crystal  symmetry  system  theory  remark  calculated electronic band gap [eV]  measured
B3AlP4  No. 38  -  B3LYP  -  2.00  -
lithium lanthanum iron oxide (LiLa2FeO6)  No. 148  -  HSE06  not the ground state; doubtful: two programs disagree under PBEsol  2.66  -
silver chromium hydride (Ag3CrH6)  No. 12  -  PBEsol  -  0.00  -
PtAl intermetallic  No. 194  -  OFR2  -  0.00  PtAl (P213): band gap = 0 eV (a metal, no gap)
iridium trioxide  No. 167  -  MS-B86bl  -  0.00  -
C12H14Cl2P2O8  No. 2  -  HSE06+D3(BJ)  -  4.18  -
YIr2In intermetallic  No. 194  -  MS-B86bl  -  0.00  -
Fe3B  Pnma  +2% biaxial strain in the (010) plane  HISS  -  0.00  -
Ba2CuPd3Zn4 intermetallic  No. 21  [100] axis strained uniaxially by -1%  HSE06  -  0.00  -
LiCd2GaS4  I-42m  -  HSE06  -  3.08  -
scandium sulfide (Sc3S4)  No. 12  -2.25% equibiaxial strain in (010)  TM  -  0.00  -
WCl3Br  No. 12  -  EV93  -  0.29  -
calcium platinum silicide (Ca2Pt6Si)  No. 12  -  HSE06  -  0.00  -
sodium lithium molybdenum oxide (NaLi2MoO4)  No. 112  -  HSE06  -  2.15  -
211 MAX phase Ti2AlC  -  [1-100] axis strained uniaxially by -3%  r2SCAN  -  0.00  unstrained Ti2AlC (MAX phase, P63/mmc): band gap = 0 eV (a metal, no gap)
BaAs2F8  No. 12  -  LDA  -  4.50  -
lead hafnate  No. 140  -  r2SCAN  -  2.68  PbHfO3 (perovskite, Pbam): band gap = 3.4 eV (optical measurement)
HfO2  Pmn21  +3.38% shear strain between [100] and [010]  HSE06  -  5.48  HfO2 (phase not stated): band gap = 6.0 eV (gate oxide)
silver thallium sulfide (AgTlS2)  No. 38  -  TASK  -  0.00  AgTlS2 (phase not stated): band gap = 1.1 eV
CoAu3Ni3  Imm2  -  HSE06  -  0.00  -
In6AlAs6P  R3m  -  HSE06  -  0.75  -
Ac2SeTeBr2  No. 164  -  r2SCAN+rVV10  -  0.92  -
MgPb3Sn2Se6  P3m1  +2% uniaxial strain along [11-20], other dimensions held  HSE06  -  0.40  -
Mg3Pd2Zn intermetallic  No. 65  -  PBEsol  -  0.00  -